Simulation summary

We ran DFT-r2SCAN on Cu2PS3 [Imm2] and found that its atomic volume is 17.3 Å^3/atom. When TaCo5Ga4 [P4/mmm] is calculated with DFT-r2SCAN, the atomic volume is 12.3 Å^3/atom. We ran DFT-r2SCAN on nickel germanide [P6/mmm] and found that its atomic volume is 13.9 Å^3/atom. Experiment gives NiGe (Pnma) a volume of 13.40 Å³/atom (diffraction). When LaNiN3 [C2/m] is calculated with DFT-r2SCAN, the atomic volume is 16.0 Å^3/atom. When BaSnTe2 [P4/mmm] is calculated with r²SCAN+rVV10, the atomic volume is 38.0 Å^3/atom. We ran DFT-r2SCAN on LaNi2 [I4_1/amd] and found that its atomic volume is 19.0 Å^3/atom. As measured, LaNi2 (Fd-3m) has a volume of 16.29 Å³/atom (diffraction). When cesium hexachlorouranate(IV) [P-3m1] is calculated with r²SCAN+U, the atomic volume is 33.5 Å^3/atom. When Cs2UCl6 (P-3m1) is measured, the volume is 32.61 Å³/atom (diffraction). When TlScP2S6 [Fdd2] is calculated with r²SCAN+rVV10, the atomic volume is 27.4 Å^3/atom.